{"compound": "germania", "space_group": "#1", "measured": "GeO2 (rutile, P42/mnm): band gap 4.68 eV (10 K, optical absorption), band gap 4.6 eV (single crystal, spectroscopic ellipsometry)", "method": "HSE06 hybrid DFT", "theoretical E_g (direct) [eV]": 5.30, "theoretical band-gap energy (incl. SOC) [eV]": 5.30}
{"compound": "Ag₂Br₆LiPd", "space_group": "#1", "method": "HSE06 hybrid DFT", "theoretical E_g (direct) [eV]": 1.30}
{"compound": "K2ThBr4Cl2", "space_group": "C2/m", "method": "HSE06 hybrid DFT", "theoretical E_g (direct) [eV]": 5.38, "theoretical band-gap energy (incl. SOC) [eV]": 5.33, "theoretical smallest same-k valence-to-conduction gap with SOC [eV]": 5.33}
{"compound": "Cl₄MnNa₂", "space_group": "#65", "method": "HSE06 hybrid DFT", "theoretical E_g (direct) [eV]": 5.17}
{"compound": "BiCu₃O₆Sr₂", "space_group": "#123", "method": "HSE06 hybrid DFT", "theoretical E_g (direct) [eV]": 2.58, "theoretical band-gap energy (incl. SOC) [eV]": 2.26}
{"compound": "KPb2Br5", "space_group": "P21/c", "measured": "optical gap 3.46 eV (monoclinic, optical absorption edge)", "method": "HSE06 hybrid DFT", "theoretical E_g (direct) [eV]": 4.06, "theoretical band-gap energy (incl. SOC) [eV]": 3.30, "theoretical smallest same-k valence-to-conduction gap with SOC [eV]": 3.37}
{"compound": "C₈H₈Cl₄N₄Pt", "space_group": "#64", "method": "HSE06 hybrid DFT", "theoretical E_g (direct) [eV]": 3.49, "theoretical band-gap energy (incl. SOC) [eV]": 3.46, "theoretical smallest same-k valence-to-conduction gap with SOC [eV]": 3.48}
{"compound": "P₂Sr₂Zn", "space_group": "#72", "method": "HSE06 hybrid DFT", "theoretical E_g (direct) [eV]": 1.71, "theoretical band-gap energy (incl. SOC) [eV]": 1.39}
{"compound": "AlIrMgZr", "space_group": "#216", "method": "HSE06 hybrid DFT", "theoretical E_g (direct) [eV]": 1.98, "theoretical band-gap energy (incl. SOC) [eV]": 1.44, "theoretical smallest same-k valence-to-conduction gap with SOC [eV]": 1.93}
{"compound": "Ba₅NO₁₈Re₃", "space_group": "#185", "method": "HSE06 hybrid DFT", "theoretical E_g (direct) [eV]": 3.99, "theoretical band-gap energy (incl. SOC) [eV]": 3.97, "theoretical smallest same-k valence-to-conduction gap with SOC [eV]": 3.98}
{"compound": "Na₂Se₆TiV₂", "space_group": "#2", "method": "HSE06 hybrid DFT", "theoretical E_g (direct) [eV]": 0.67}
{"compound": "CsSr2GaO4", "space_group": "Cmcm", "method": "HSE06 hybrid DFT", "theoretical E_g (direct) [eV]": 4.08, "theoretical band-gap energy (incl. SOC) [eV]": 3.95}
{"compound": "KO₆OsTe", "space_group": "#149", "method": "HSE06 hybrid DFT", "theoretical E_g (direct) [eV]": 2.16}
{"compound": "HfS₄Te", "space_group": "#12", "method": "HSE06 hybrid DFT", "theoretical E_g (direct) [eV]": 1.48, "theoretical band-gap energy (incl. SOC) [eV]": 1.32, "theoretical smallest same-k valence-to-conduction gap with SOC [eV]": 1.35}
{"compound": "Be(NO3)2·4H2O", "space_group": "I-42d", "method": "HSE06 hybrid DFT", "theoretical E_g (direct) [eV]": 5.73, "theoretical band-gap energy (incl. SOC) [eV]": 5.68}
{"compound": "Be2ZnH6", "space_group": "Ibam", "method": "HSE06 hybrid DFT", "theoretical E_g (direct) [eV]": 6.08, "theoretical band-gap energy (incl. SOC) [eV]": 6.00}
{"compound": "Zn2NI", "space_group": "Pnma", "method": "HSE06 hybrid DFT", "theoretical E_g (direct) [eV]": 2.99, "theoretical band-gap energy (incl. SOC) [eV]": 2.77, "theoretical smallest same-k valence-to-conduction gap with SOC [eV]": 2.85}
{"compound": "SrNi2TeO6", "space_group": "R3", "method": "HSE06 hybrid DFT", "theoretical E_g (direct) [eV]": 3.60, "theoretical band-gap energy (incl. SOC) [eV]": 3.58}
{"compound": "Br₄Cl₃STi₃", "space_group": "#143", "method": "r²SCAN+U+rVV10", "theoretical E_g (direct) [eV]": 1.56}
{"compound": "MnSb₄Se₇", "space_group": "#12", "method": "r²SCAN+rVV10", "theoretical E_g (direct) [eV]": 0.55, "theoretical band-gap energy (incl. SOC) [eV]": 0.42}
{"compound": "ScTiIrO6", "space_group": "P-31c", "method": "HSE06 hybrid DFT", "theoretical E_g (direct) [eV]": 1.17}
{"compound": "LiEu4B3N6", "space_group": "Im-3m", "method": "HSE06 hybrid DFT", "theoretical E_g (direct) [eV]": 1.12}
{"compound": "Fe₂PS₃", "space_group": "#6", "method": "HSE06 hybrid DFT", "theoretical E_g (direct) [eV]": 0.15}
{"compound": "Cl₆YYb", "space_group": "#5", "method": "HSE06 hybrid DFT", "theoretical E_g (direct) [eV]": 3.55}
{"compound": "Y2ZrSe5", "space_group": "Cmcm", "method": "HSE06 hybrid DFT", "theoretical E_g (direct) [eV]": 2.00, "theoretical band-gap energy (incl. SOC) [eV]": 1.81}
{"compound": "La2Ti2O7", "space_group": "P21", "measured": "optical gap 4.0 eV, band gap 3.8 eV (monoclinic perovskite)", "method": "HSE06 hybrid DFT", "theoretical E_g (direct) [eV]": 4.50, "theoretical band-gap energy (incl. SOC) [eV]": 4.48}
{"compound": "Si19Te8", "space_group": "R3c", "method": "r2SCAN meta-GGA", "theoretical E_g (direct) [eV]": 1.15, "theoretical band-gap energy (incl. SOC) [eV]": 1.03}
{"compound": "C₁₂H₁₄Br₂I₄N₂Pb", "space_group": "#14", "method": "r²SCAN+rVV10", "theoretical E_g (direct) [eV]": 2.52, "theoretical band-gap energy (incl. SOC) [eV]": 1.81}
{"compound": "Br₈CaGe₃", "space_group": "#166", "method": "r²SCAN+rVV10", "theoretical E_g (direct) [eV]": 2.84}
{"compound": "BaCsErO₃", "space_group": "#63", "method": "r2SCAN meta-GGA", "remark": "4f levels left out", "theoretical E_g (direct) [eV]": 3.62}
{"compound": "VCoGe", "space_group": "F-43m", "method": "HSE06 hybrid DFT", "theoretical E_g (direct) [eV]": 2.13, "theoretical band-gap energy (incl. SOC) [eV]": 1.60}
{"compound": "ordered LiZrNiGa₀.₅Al₀.₅", "space_group": "#115", "method": "r2SCAN meta-GGA", "theoretical E_g (direct) [eV]": 1.00}